Calculated properties

| Formula | Space group | System | lab value | Method | Result |
|---|---|---|---|---|---|
| C15 ScCo₂ | - | - | formation enthalpy -97.5 kJ/mol, or -0.337 eV per atom (give or take 0.022, by direct synthesis calorimetry) | r²SCAN | ΔEf -0.3 eV atom⁻¹ |
| ScHfTi₂Sb₂ | #107 | - | - | r²SCAN | nearest-neighbour Ti–Ti distance 2.84 Å; Ti–Sb nearest-neighbor distance 2.87 Å; Hf–Sb nearest-neighbor distance 2.90 Å; Sc–Sb nearest-neighbor distance 2.90 Å |
| Sr₃GeO | #74 | - | - | r²SCAN+rVV10 shifted to the HSE06 gap | long-wavelength limit of the optical refractive index n∞ 3.46; ion-clamped dielectric constant 11.9; real refractive index (589 nm) 3.42; static electronic birefringence 0.098; birefringence at a wavelength of 589 nm 0.069; threshold energy for direct absorption of 1 per micrometer 0.65 eV |
| Gd₂Ni₁₂P₇ | #174 | - | - | r²SCAN | Gd 5d projected DOS at the Fermi level (states/eV per Gd atom) 0.40; Gd 4f projected DOS at the Fermi level (states/eV per Gd atom) 0.027; Ni 3d projected DOS at the Fermi level (states/eV per Ni atom) 0.54; P 3p projected DOS at the Fermi level (states/eV per P atom) 0.27 |
| Ta₄VW₃ | #47 | - | - | r²SCAN | average Ta Bader charge 0.52 e; average V Bader charge 0.44 e; average W Bader charge -0.84 e |
| C₁₆H₁₂O₂S₉ | #2 | - | - | r²SCAN+rVV10 | average C Bader charge -0.03 e; average H Bader charge 0.09 e; average O Bader charge -1.19 e; average S Bader charge 0.21 e |
| Pd₂Pt₃Cu₃ | #12 | - | - | r²SCAN | Pd 4d orbital occupancy per atom 9.3; mean energy of the filled palladium 4d states measured from the Fermi level -2.81 eV; Pt 5d orbital occupancy per atom 9.0; mean energy of the filled platinum 5d states measured from the Fermi level -3.24 eV; Cu 3d orbital occupancy per atom 9.8; mean energy of the filled copper 3d states measured from the Fermi level -2.25 eV |
| La₂IrAl₈ | #123 | Ir-193 Mossbauer data | - | r²SCAN | Ir Mössbauer shift δ (w.r.t. Ir metal) 0.57 mm/s |
| TbTmSi2O7 | C2 | - | - | r²SCAN shifted to the HSE06 gap | refractive index at 4° from [001] at a wavelength of 589 nm 1.69; index of refraction along b at a wavelength of 589 nm 1.74; refractive index at 589 nm nearly normal to the bc plane 1.75 |
| Nb3W2Mo | Cmmm | - | - | r²SCAN | hyperbolic bandwidth 0.00 eV; interband ε2 averaged over 800–2500 nm 29 |
| Mn₂Sc₂O₇ | #227 | - | - | r²SCAN+U | n-type DOS effective mass 0.99 m0; 300 K effective density of conduction-band states NC 2.5e+19 cm^-3; gap to the next-higher conduction band in the same spin channel 0.00 eV; absolute energy difference between the majority- and minority-spin conduction band edges 1.06 eV; hole effective mass 1.3 m0; mh* (DOS) 3.0 m0 |
| C7H16N2O4 | P21 | - | - | r²SCAN+rVV10 | mean atoms-in-molecules (AIM) basin volume for C 7.5 Å^3; mean atoms-in-molecules (AIM) basin volume for H 5.0 Å^3; mean atoms-in-molecules (AIM) basin volume for O 16.4 Å^3; mean atoms-in-molecules (AIM) basin volume for N 12.7 Å^3 |